First-principles data

Within HSE06+D3, C3I3N3 (R-3c) is found to have a lattice constant a of 7.994 Å, a lattice constant c of 23.00 Å, a density of 3.590 g/cm³, a mean distance to the nearest neighbour of 1.578 Å, a shortest distance from C to its first shell of neighbours of 1.328 Å and a longest distance from C to its first shell of neighbours of 1.328 Å.
Within r2SCAN, Nb4Ru5Ag (C2/m) is found to have a lattice constant a of 14.55 Å, a lattice constant b of 4.240 Å, a lattice constant c of 5.427 Å, a density of 10.38 g/cm³, a mean distance to the nearest neighbour of 2.630 Å and a β of the conventional cell of 109.7 °.
Within r2SCAN, tetragonal HfNiO<sub>6</sub>Sr<sub>2</sub> (P4/mmm, No. 123) (-1.5% biaxial strain in the (110) plane) is found to have a lattice constant a of 4.007 Å, a lattice constant c of 7.647 Å, a density of 6.879 g/cm³, a mean distance to the nearest neighbour of 2.075 Å, a shortest distance from Sr to its first shell of neighbours of 2.668 Å and a longest distance from Sr to its first shell of neighbours of 2.875 Å.
When V8O15 (P-1) is measured, a = 5.431, b = 7.015, c = 13.147 Å (single crystal, single-crystal X-ray diffraction, on the paper's own axes). Within r2SCAN, V$_8$O$_{15}$ (P$\bar{1}$) is found to have a lattice constant a of 5.414 Å, a lattice constant b of 6.996 Å, a lattice constant c of 13.13 Å, a density of 4.722 g/cm³, a mean distance to the nearest neighbour of 1.853 Å and a shortest distance from V to its first shell of neighbours of 1.726 Å.
Experiment gives unstrained SnTi3 (D0_19, P63/mmc) a = 5.921, c = 4.762 Å. Experiment gives unstrained SnTi3 (P63/mmc) a density of 6 g/cm³. Within r2SCAN, D019 SnTi$_3$ (P6$_3$/mmc) (+1.5% uniaxial strain parallel to [0001]) is found to have a lattice constant a of 5.871 Å, a lattice constant c of 4.824 Å, a density of 6.050 g/cm³, a mean distance to the nearest neighbour of 2.914 Å, a shortest distance from Ti to its first shell of neighbours of 2.907 Å and a longest distance from Ti to its first shell of neighbours of 2.964 Å.
Within PBEsol, MnLiTl$_2$H$_6$ (P$\bar{3}$m1) (at a pressure of 6 GPa) is found to have a lattice constant a of 4.800 Å, a density of 8.211 g/cm³, a mean distance to the nearest neighbour of 1.824 Å, a shortest distance from Tl to its first shell of neighbours of 2.423 Å, a longest distance from Tl to its first shell of neighbours of 2.652 Å and a change in volume of -16.82 %.
Sn$_3$TaSSe$_7$ (P3m1) was studied in r2SCAN+D3(BJ), where its lattice constant a equals 3.724 Å, its lattice constant c equals 24.77 Å, its density equals 6.263 g/cm³, its mean distance to the nearest neighbour equals 2.657 Å, its shortest distance from Se to its first shell of neighbours equals 2.637 Å and its longest distance from Se to its first shell of neighbours equals 2.685 Å.
In experiments on S (α (orthorhombic), Fddd) at ambient pressure, the density is 2.086 g/cm³ (298 K). S (elemental sulfur) (P3$_2$21) (at a pressure of 1.5 GPa) was studied in HSE06+D3, where its lattice constant a equals 7.468 Å, its lattice constant c equals 4.299 Å, its density equals 2.308 g/cm³, its mean distance to the nearest neighbour equals 2.037 Å, its shortest distance from S to its first shell of neighbours equals 2.034 Å and its longest distance from S to its first shell of neighbours equals 2.043 Å.
Pt$_2$NbSe$_4$Te$_2$ (Cm) (+1% uniaxial strain parallel to [010]) was studied in r2SCAN+rVV10, where its lattice constant a equals 19.08 Å, its lattice constant b equals 3.741 Å, its lattice constant c equals 6.014 Å, its density equals 8.163 g/cm³, its mean distance to the nearest neighbour equals 2.549 Å and its shortest distance from Se to its first shell of neighbours equals 2.444 Å.
HgPbSe$_2$ (Amm2) was studied in r2SCAN+rVV10, where its lattice constant a equals 4.319 Å, its lattice constant b equals 4.050 Å, its lattice constant c equals 12.03 Å, its density equals 8.929 g/cm³, its mean distance to the nearest neighbour equals 2.845 Å and its shortest distance from Se to its first shell of neighbours equals 2.726 Å.
Cd$_2$GeSe$_4$ (Aem2) was studied in r2SCAN, where its lattice constant a equals 8.127 Å, its lattice constant b equals 7.993 Å, its lattice constant c equals 11.77 Å, its density equals 5.327 g/cm³, its mean distance to the nearest neighbour equals 2.467 Å and its shortest distance from Cd to another atom equals 2.572 Å.
Zr2CuAsP (P3m1) was studied in r2SCAN, where its lattice constant a equals 3.845 Å, its lattice constant c equals 13.50 Å, its density equals 6.762 g/cm³, its mean distance to the nearest neighbour equals 2.495 Å, its shortest distance from Cu to its first shell of neighbours equals 2.221 Å and its longest distance from Cu to its first shell of neighbours equals 2.227 Å.
As measured, La2CuO4 (Cmce) has a = 5.352, b = 13.157, c = 5.4 Å (diffraction, on the paper's own axes). As measured, unstrained La2CuO4 (Cmce) has a density of 7.03 g/cm³ (single crystal, annealed in N2). Within r2SCAN, La2CuO4 (Cmce) (+1.5% uniaxial strain along [010]) is found to have a lattice constant a of 5.293 Å, a lattice constant b of 13.32 Å, a lattice constant c of 5.438 Å, a density of 7.023 g/cm³, a mean distance to the nearest neighbour of 2.159 Å and a shortest distance from O to its first shell of neighbours of 1.902 Å.
Co$_3$Fe$_4$ (I4/mmm) (at a pressure of 8 GPa) was studied in PBEsol, where its lattice constant a equals 2.766 Å, its lattice constant c equals 19.42 Å, its density equals 8.947 g/cm³, its mean distance to the nearest neighbour equals 2.396 Å, its shortest distance from Co to its first shell of neighbours equals 2.394 Å and its longest distance from Co to its first shell of neighbours equals 2.399 Å.
Ge$_2$Si$_3$C$_7$ (Amm2) (at a pressure of 1 GPa) was studied in r2SCAN+rVV10, where its lattice constant a equals 6.573 Å, its lattice constant b equals 2.917 Å, its lattice constant c equals 16.48 Å, its density equals 3.296 g/cm³, its mean distance to the nearest neighbour equals 1.618 Å and its shortest distance from Ge to its first shell of neighbours equals 1.780 Å.
In experiments on unstrained Bi2Ge3O9 (P63/m), a = 7.006, c = 9.786 Å (diffraction). Within r2SCAN, Bi$_2$Ge$_3$O$_9$ (P6$_3$/m) (+1.5% isotropic strain within the (0001) plane) is found to have a lattice constant a of 7.098 Å, a lattice constant c of 9.796 Å, a density of 6.059 g/cm³, a mean distance to the nearest neighbour of 1.802 Å, a shortest distance from Ge to its first shell of neighbours of 1.739 Å and a longest distance from Ge to its first shell of neighbours of 1.782 Å.